Calculated properties

[DFT (r2SCAN)] VPd₁₄Al (P4/mmm): spin-wave stiffness coefficient = 1290 meV Å², micromagnetic exchange constant = 2.4 pJ/m
[hybrid DFT (HSE06)] monoclinic perovskite bismuth manganite (C2/c): calculated minimum direct band gap = 2.20 eV [expt.: band gap = 0.9 eV (monoclinic distorted perovskite, powder, soft X-ray emission and absorption)]
[r2SCAN with spin–orbit coupling] MoNi₃Rh₃ (P6₃/m): magnetocrystalline anisotropy energy per unit volume = -0.31 MJ/m³, magneto-crystalline anisotropy energy E_MCA = -0.058 meV per magnetic atom
[DFT (r2SCAN)] SrCaAuAl (Amm2), 197Au Mössbauer parameters: Au quadrupole splitting = 2.81 mm/s, V_zz at the Au nucleus = 24.1 ×10²¹ V/m², asymmetry parameter of the electric field gradient at Au = 0.79
[DFT (r2SCAN)] Sr2Ga (Cmcm): calculated bandgap energy = 0.0 eV
[r2SCAN with HSE06 band edges] In₂SnO₅ (Cmcm), O-site Cl, site 8f at 0 0.05 0.12, in the growth that favours it most (remark: further charges may be stable): E_form (E_F at midgap) = -0.31 eV
[DFT (r2SCAN)] Ca₂In₃Sn (Pmm2): lowest-energy plasmon = 11.88 eV
[r2SCAN+rVV10 and r2SCAN] stibnite-type bismuth sulfide: polaron mass for electrons = 0.69 m₀
[DFT (r2SCAN)] Cr₆NiRh₅ (Immm): formation energy relative to the convex hull = 14 meV per atom
[hybrid DFT (HSE06)] chalcopyrite MgGeP₂(101)/chalcopyrite MgGeAs₂(101) junction, fit 2 (remark: this method missed its lab check): E_v(MgGeP₂) - E_v(MgGeAs₂) = -0.56 eV, E_c(MgGeP₂) - E_c(MgGeAs₂) = -0.01 eV
[DFT (r2SCAN)] Ac₂HgO₄ (C2/m): V_zz at the Hg nucleus = -72.2 ×10²¹ V/m², asymmetry parameter of the electric field gradient at Hg = 0.07, Hg quadrupolar coupling magnitude = 676 MHz, highest Hg NQR frequency = 338 MHz
[r2SCAN with spin–orbit coupling] Sr2ZnHfS5 (Cmc21): electrical conductivity per relaxation time σ/τ of the undoped material at 600 K = 1.1e-05 ×10¹⁸ per Ω m s
[r2SCAN with HSE06 band edges] rubidium niobate (RbNbO₃) (P4mm), Nb-site W, in the growth that favours it most (remark: further charges may be stable): E_form (E_F at midgap) = -0.70 eV
[r2SCAN with HSE06 band edges] Ba3CdTa2O9 (P-3m1), Cd vacancy, in the growth that favours it most (remark: further charges may be stable): formation energy E_f of the defect with charge 0 for a Fermi level at the top of the valence band = 3.92 eV
[hybrid DFT (HSE06)] rhombohedral perovskite lanthanum aluminate, O vacancy complexed with Al-site Hf (remark: shallow levels aren't counted): highest stable charge state q_max = 3 e, lowest stable charge state q_min = -1 e
[DFT (r2SCAN)] CaAu2Zn10 (Fmmm), 197Au Mössbauer spectrum: Au quadrupole splitting = -1.48 mm/s, V_zz at the Au nucleus = -13.9 ×10²¹ V/m², asymmetry parameter of the electric field gradient at Au = 0.13
[r2SCAN0] potassium metavanadate (KVO₃) (Pbcm): E_form = -2.5 eV/atom [expt.: formation enthalpy = -1170 kJ/mol, or -2.425 eV/atom (orthorhombic)]
[DFT (r2SCAN)] Rb₂TlNp₂O₇ (C2): first-neighbor distance r(Np–O) = 1.91 angstrom, first-neighbor distance r(Rb–O) = 2.86 angstrom, first-neighbor distance r(Tl–O) = 3.04 angstrom
[r2SCAN+rVV10] CaOsBr₆ (C2/m): Os quadrupolar coupling magnitude = 758 MHz, highest Os NQR frequency = 379 MHz
[DFT (r2SCAN)] Ti2VPt (Ama2): V_zz at the Pt nucleus = -3.44 ×10²¹ V/m², asymmetry parameter of the electric field gradient at Pt = 0.67
[DFT (r2SCAN)] Sr₂AuGa₇ (P-4m2): Au quadrupolar coupling magnitude = 169 MHz, highest Au NQR frequency = 84.5 MHz
[r2SCAN+rVV10] LaY₂Bi₂ (P4/mbm): average volume of lanthanum atoms by Bader partitioning = 31.6 Å3, average volume of yttrium atoms by Bader partitioning = 20.0 Å3, average volume of bismuth atoms by Bader partitioning = 41.5 Å3
[hybrid DFT (HSE06)] SnSe0.5Te0.5 (Pnma), random alloy: energy gap E_g from the VBM to the CB valley at k ≈ (0, 0, 0.37) = 1.27 eV
[G₀W₀@r2SCAN] NaBa₂Cu₃S₅ (C2/m), on the r2SCAN structure: calculated minimum direct band gap = 2.51 eV
[DFT (r2SCAN)] RuIrZn (I4mm): V_zz at the Ir nucleus = 0.84 ×10²¹ V/m², asymmetry parameter of the electric field gradient at Ir = 0.00
[hybrid DFT (HSE06)] Ce2GeBr2 (R-3m): calculated bandgap energy = 0.8 eV
[r2SCAN with HSE06 band edges] Mg₃Nb₂O₈ (Cmce), Nb-site W: zero-phonon energy for hole capture at a centre of charge 0 = 4.53 eV, relaxation energy for hole capture in charge state 0 = 1.40 eV, average vibrational quantum for hole capture by a center of charge 0 = 73 meV, lower bound to the Huang-Rhys S factor for hole capture at a centre in charge state 0 = 19.1, crossing-point barrier for nonradiative multiphonon hole capture by the center in charge state 0 = 1.75 eV, luminescence peak if a centre of charge 0 captures a hole radiatively = 3.13 eV
[r2SCAN with spin–orbit coupling] Ba2BiFeO6 (Fm-3m): iron orbital moment m_orb for S ∥ c = 0.017 Bohr magnetons
[DFT (r2SCAN)] CoAuSe₄ (P2/m): Au quadrupolar coupling magnitude = 319 MHz, highest Au NQR frequency = 162 MHz
[DFT (r2SCAN)] Sr₂AuGe₂ (C2/m): V_zz at the Au nucleus = 44.8 ×10²¹ V/m², asymmetry parameter of the electric field gradient at Au = 0.16, Au quadrupolar coupling magnitude = 592 MHz, highest Au NQR frequency = 297 MHz
[DFT (r2SCAN)] CsIr2As2 (I4/mmm), 193Ir Mössbauer spectrum: Ir quadrupole splitting = 1.76 mm/s, V_zz at the Ir nucleus = 11.4 ×10²¹ V/m², asymmetry parameter of the electric field gradient at Ir = 0.00
[HSE06 with spin–orbit coupling] tin disulfide (SnS₂) (Fd-3m), holes: (PF/τ)_max (300 K) = 69 ×10¹⁰ W/(m K² s), (PF/τ)_max (600 K) = 100 ×10¹⁰ W/(m K² s), (PF/τ)_max (900 K) = 120 ×10¹⁰ W/(m K² s)